According to r²SCAN+D3(BJ), ordered Ga0.5Al0.5N (P3m1) (-1.2% biaxial strain in the (0001) plane) has an electron band mass of 0.25 m_e.
According to DFT-LDA, MoRu5 (P-6m2) has an average volume per atom of 13.5 A^3/atom.
At the DFT-LDA level, AlBP2 (P-4m2) (-0.75% biaxial strain in the (110) plane) shows a wavenumber of the lowest-lying optical phonon at the Brillouin zone centre (negative if imaginary) of 186.6 cm⁻¹.
At the GGA-PBE level, CaMoO4 (I41/amd) (on the lattice of CaCrO4) shows an electron band mass of 1.12 m_e.
At the GGA-PBEsol level, MgSr (Pm-3m) shows an average volume per atom of 35.2 A^3/atom.
According to GGA-PBE, B1 PbS (+3% biaxial strain in the (001) plane, other dimensions held) has a total energy per atom referenced to zero strain of 18.86 meV/atom and a mean in-plane stress σ∥ (positive = tensile) of 3.477 GPa.
At the GGA-PBE level, zinc-blende BeS (F-43m) (-3% uniaxial strain along [111]) shows a wavenumber of the lowest-lying optical phonon at the Brillouin zone centre (negative if imaginary) of 565.5 cm⁻¹.
According to PET-OMat-S (machine-learned potential), Ta3VC2 (P3m1) has an elastic constant C44 of 80.38 GPa, a ν_VRH of 0.302, a vL (polycrystal) of 5.344 km/s, a S-wave velocity of the polycrystalline material of 2.846 km/s and a Debye characteristic temperature from elastic data of 400.3 K.
According to GGA-PBEsol, NaCl-type KBr has a bulk modulus B of 16 GPa. In the lab, it shows a bulk modulus of 14.8 GPa.
According to GGA-PBEsol, antifluorite K2Se (Fm-3m) (remark: without LO-TO splitting) has a highest Γ-point phonon frequency of 125 cm⁻¹.
At the DFT-LDA level, fluorite-type ScH2 (Fm-3m) shows an average volume per atom of 8.6 A^3/atom. In experiments on it, the volume is 9.12 Å³/atom (diffraction).
According to GGA-PBEsol, Pb2CdS3 (P-3m1) has a Debye characteristic temperature from elastic data of 221.6 K.
At the DFT-LDA level, half-Heusler ScAuSn (F-43m) shows a computed band-gap energy of 0.17 eV.
According to PET-OMAD-S (machine-learned potential), rutile GeO2 (P42/mnm) (at 12 GPa) has an elastic constant C44 of 161.1 GPa and a ν_VRH of 0.362. In experiments on GeO2 (P42/mnm) at ambient pressure, the C44 is 161.5 GPa (single crystal, ultrasonics). In experiments on GeO2 (rutile, P42/mnm) at ambient pressure, the Poisson's ratio is 0.256 (293 K, Hill average of single-crystal elastic constants, ultrasonic pulse).
At the GGA-PBEsol level, B1 SrS (at 4 GPa) shows a lattice parameter a of 5.840 Å, a crystal density of 3.991 g/cm³, an average nearest-neighbour interatomic distance of 2.920 Å, a smallest first-neighbour distance of strontium of 2.920 Å, a longest center-to-vertex distance in the Sr coordination polyhedron of 2.920 Å and a (V − V0)/V0 of -6.308 %. In the lab, SrS (Fm-3m) at ambient pressure shows a = 6.024 Å (powder, X-ray diffraction) and a density of 3.643 g/cm³.
At the GGA-PBEsol level, PdAl (P213) shows a dimensionless electron–phonon coupling λel-ph of 0.201 and an electronic mean free path at T = 300 K of 15.10 nm.
At the PET-OMat-S (machine-learned potential) level, GaBAs2 (P-4m2) (remark: doubtful: the cell and its end members may not have kept one structure) shows an enthalpy of mixing ΔH_mix from the F-43m end members GaAs and BAs of 182.7 meV/atom.
At the r²SCAN level, LiNiBC (P4/nmm) shows a wavenumber of the lowest-lying optical phonon at the Brillouin zone centre (negative if imaginary) of -67.39 cm⁻¹.
According to GGA-PBEsol, Sc4Bi3Sb (Pm-3m) has a bulk modulus B of 66 GPa.
According to GGA-PBEsol, LuAuGe (P63mc) (at 8 GPa) has an isotropically averaged Drude plasma energy of 1.953 eV, a free-carrier plasma energy in the ab plane of 2.139 eV, a Drude plasma energy ħω_p along the c axis of 1.512 eV, an orientationally averaged ρλ figure of merit of 66.12 10⁻¹⁶ Ω m², a resistivity–mean free path product in the basal plane of 58.75 10⁻¹⁶ Ω m² and a c-axis resistivity–mean free path product of 88.28 10⁻¹⁶ Ω m².
At the rigid-ion Morse (force field) level, B1 ZnO (at 6 GPa) shows an average volume per atom of 8.8 A^3/atom. Experimentally, ZnO (P63mc) at ambient pressure has a volume of 11.80 Å³/atom (diffraction).
According to GGA-PBEsol, chalcopyrite CuGaSe2 (I-42d) (remark: doubtful: the gap is so narrow that the bands may be crossed or inverted) has a computed smallest direct gap of 0.139 eV. Measurements on it find a band gap of 1.68 eV (chalcopyrite, 300 K).
At the PBEsol+D3(BJ) level, antifluorite Li2Te (Fm-3m) shows an average volume per atom of 21.2 A^3/atom. Measurements on it find a volume of 22.93 Å³/atom (diffraction).
According to r²SCAN, TaW (P4/mmm) (3 + 3 superlattice) has a computed band-gap energy of 0.00 eV.
According to DFT-LDA, fcc Ir (Fm-3m) (+3% biaxial strain in the (001) plane, other dimensions held) has a N(E) within ~0.2 eV of EF of 0.997 states/eV per atom, an average Fermi velocity of 7.366 10⁵ m/s, an isotropically averaged Drude plasma energy of 10.23 eV, a free-carrier plasma energy in the ab plane of 10.29 eV, a Drude plasma energy ħω_p along the c axis of 10.11 eV and an orientationally averaged ρλ figure of merit of 3.770 10⁻¹⁶ Ω m². In experiments on Ir (Fm-3m), the product of resistivity and mean free path is 3.8 10⁻¹⁶ Ω m² (film, 295 K, by Fuchs' model, Fuchs-Sondheimer fit of resistivity against thickness).
At the GGA-PBEsol level, TiRu3Al2 (P-3m1) shows a N(E) within ~0.2 eV of EF of 0.597 states/eV per atom, a GH of 112.4 GPa, a modulus of elasticity (Hill average) of 289.2 GPa, an elastic constant C11 of 379.9 GPa, an elastic constant C12 of 149.6 GPa and an elastic constant C13 of 145.9 GPa.
At the PET-OMAD-S (machine-learned potential) level, zinc-blende AlP (F-43m) (-1% uniaxial strain along [111]) shows an orientation-averaged phonon thermal conductivity at 300 K of 87.66 W m⁻¹ K⁻¹, a phonon thermal conductivity perpendicular to the c-axis at 300 K of 89.29 W m⁻¹ K⁻¹, a κL along the c axis at 300 K of 84.41 W m⁻¹ K⁻¹ and a mean phonon thermal conductivity κph at 300 K, excluding phonon-isotope scattering of 87.66 W m⁻¹ K⁻¹. Experiment gives unstrained AlP (sphalerite, F-43m) a thermal conductivity of 92 W/(m K) (300 K). Experiment gives unstrained AlP (zincblende, F-43m) a thermal conductivity of 90 W/(m K) (298 K).
At the DFT-LDA level, ordered Mg0.5Cd0.5Te (P3m1) shows a computed band-gap energy of 1.42 eV.
According to MACE-MPA-0 (machine-learned potential), Au (Fm-3m) has an average volume per atom of 18.1 A^3/atom. As measured, it has a volume of 16.88 Å³/atom (293 K, diffraction).
According to GGA-PBEsol, hexagonal diamond Si has a computed smallest direct gap of 0.966 eV. As measured, Si (Fd-3m) has a smallest direct gap of 3.5 eV (approximate value).
According to GGA-PBEsol, body-centered cubic V (at 8 GPa) has a N(E) within ~0.2 eV of EF of 1.638 states/eV per atom, an average Fermi velocity of 4.279 10⁵ m/s, an isotropically averaged Drude plasma energy of 8.779 eV and an orientationally averaged ρλ figure of merit of 3.245 10⁻¹⁶ Ω m². Measurements on V (Im-3m) at ambient pressure find a plasma energy of 4.9 eV (295 K, Drude fit).
At the SevenNet-l3i5 (machine-learned potential) level, Zr2NbCN2 (I4mm) (remark: without LO-TO splitting) shows a highest Γ-point phonon frequency of 567 cm⁻¹.